First-principles data

Within r2SCAN+SOC, the monoclinic CuHf<sub>2</sub>Ge<sub>2</sub> (001) surface (C2/m, no. 12) (8.6 Å thin film) is found to have a computed band gap of 0.00 eV.
the rhombohedral Bi<sub>2</sub>SbTe (10-10) surface (R-3m, no. 166) (8.0 Å thin film) was studied in HSE, where its computed band gap equals 0.00 eV.
Within BEEF-vdW, rhombohedral lead metastannate (R3c, no. 161) is found to have a computed band gap of 1.39 eV. Measurements on PbSnO3 (Fd-3m) find a band gap of 2.8 eV (powder, UV-vis diffuse reflectance).
the double perovskite barium yttrium niobate (110) surface (8.9 Å thin film) was studied in HSE06@PBE, where its computed band gap equals 3.79 eV. Measurements on bulk Ba2YNbO6 (Fm-3m) find a band gap of 3.8 eV (powder, diffuse reflectance).
Within HSEsol, the monoclinic PbK<sub>2</sub>SeTe (010) surface (P2<sub>1</sub>/m, no. 11) (9.0 Å thin film) is found to have a computed band gap of 2.35 eV.
the cubic ZnCuAuRh (110) surface (F-43m, no. 216) (4.3 Å thin film) was studied in GGA-PBEsol, where its computed band gap equals 0.00 eV.
monoclinic NiHf<sub>2</sub>P (P2<sub>1</sub>/m, no. 11) was studied in HISS, where its computed band gap equals 0.00 eV.
Within GGA-PBEsol, the monoclinic AgIBr<sub>2</sub> (100) surface (C2/m, no. 12) (7.4 Å thin film) is found to have a computed band gap of 0.56 eV.
Within GGA-PBEsol, triclinic ordered Cd<sub>0.8</sub>Zn<sub>0.2</sub>Se<sub>0.8</sub>S<sub>0.2</sub> (P1, no. 1) is found to have a computed band gap of 0.67 eV.
Within mBEEF, monoclinic Au<sub>4</sub>Pd<sub>3</sub>Sc<sub>2</sub> (C2/m, no. 12) is found to have a computed band gap of 0.00 eV.
tetragonal Al<sub>2</sub>PbS<sub>4</sub> (P4/nbm, no. 125) was studied in r2SCAN0, where its computed band gap equals 3.77 eV.
Within HSE, the orthorhombic Ga<sub>2</sub>AuMgBa (100) surface (Imm2, no. 44) (11.1 Å thin film) is found to have a computed band gap of 0.00 eV.
LuAu3 (Pmmn) was studied in LDA (VWN), where its computed band gap equals 0.00 eV.
Within GGA-PBEsol, the (100) surface of USiS (P4/nmm) (9.3 Å film) is found to have a computed band gap of 0.00 eV.
Within GGA-PBEsol, the (110) surface of Pb5Se4Te (I4/mmm) (12.4 Å film) is found to have a computed band gap of 0.73 eV.
RuIrCu (P4/nmm) was studied in GGA-PBEsol, where its computed band gap equals 0.00 eV.